K2RbBiCl6 in Fm-3m / r²SCAN / volume per atom 37.9 Å³ per atom
InBNP in No. 156 / PBE+D3 / volume per atom 14.0 Å³ per atom
ordered Mg$_{0.5}$Zn$_{0.5}$O in No. 166 / PBE+D3 / volume per atom 9.8 Å³ per atom
Na$_2$LiAg$_2$F$_5$ in No. 44, at 9 GPa / PET-OMat-S (machine-learned potential) / volume per atom 11.8 Å³ per atom
ordered NbAs$_{0.25}$P$_{0.75}$ in No. 5, biaxial ε$_∥$ = +0.5%, (001) plane / PBE / volume per atom 16.5 Å³ per atom
PtPdF$_8$ in No. 5 / PET-MAD-S 1.6 (machine-learned potential) / volume per atom 12.7 Å³ per atom
zinc blende indium monoantimonide in No. 216, uniaxial strain ∥ [111]: +1% / PBE+D3 / volume per atom 36.2 Å³ per atom [experiment: unstrained InSb (F-43m): volume 34.12 Å³/atom (diffraction)]
Y$_4$IrCuZn$_2$ in No. 166 / PBEsol / volume per atom 20.7 Å³ per atom
HgBa$_2$CuO$_4$ in No. 123, biaxial ε$_∥$ = +3%, (001) plane / LDA / volume per atom 17.6 Å³ per atom
Sc3Al2N5 in R-3m, -1.5% uniaxial strain along [0001] / PBEsol / volume per atom 9.9 Å³ per atom
Ge$_2$Bi$_2$Te$_5$ in No. 8 / LDA / volume per atom 31.0 Å³ per atom
Sr2TiSnO6 in P4/mmm / PBE / volume per atom 13.2 Å³ per atom
cubic barium difluoride in No. 225, uniaxial strain ∥ [111]: +1.6% / PBE (remark: doubtful) / volume per atom 20.4 Å³ per atom [experiment: unstrained BaF2 (Fm-3m): volume 19.86 Å³/atom (diffraction)]
In$_6$P$_3$As$_2$Sb in No. 156, biaxial ε$_∥$ = -1.5%, (0001) plane / PBEsol / volume per atom 27.2 Å³ per atom
PdCoSi$_2$ in No. 11, uniaxial strain ∥ [100]: +0.75% / PET-OMAD-S (machine-learned potential) / volume per atom 13.0 Å³ per atom
Na in Im-3m / PBEsol / volume per atom 35.9 Å³ per atom [experiment: volume 39.49 Å³/atom (293 K, diffraction)]
B1 yttrium(III) nitride, biaxial ε$_∥$ = +1.6%, (001) plane / PET-OMat-S (machine-learned potential) / volume per atom 15.1 Å³ per atom [experiment: unstrained YN (Fm-3m): volume 14.65 Å³/atom (diffraction)]
Si in C2/m / GFN1-xTB (tight binding) / volume per atom 22.9 Å³ per atom [experiment: Si (Fd-3m): volume 20.02 Å³/atom (diffraction)]
ordered HfSn$_{0.5}$Ge$_{0.5}$O$_4$ in No. 3 / PBEsol / volume per atom 12.9 Å³ per atom
ThAl$_2$ in No. 191 / r²SCAN / volume per atom 23.4 Å³ per atom [experiment: volume 23.13 Å³/atom (diffraction)]
VMo3P4 in Pmm2 / PBE / volume per atom 14.3 Å³ per atom
Sb2MnFeO6 in R3, +2% uniaxial strain along [0001] / PBEsol / volume per atom 12.2 Å³ per atom
B3 aluminium arsenide / GFN1-xTB (tight binding) / volume per atom 21.7 Å³ per atom [experiment: volume 22.67 Å³/atom (diffraction)]
MnFeCo$_3$Pd$_3$ in No. 99 / PBE / volume per atom 13.2 Å³ per atom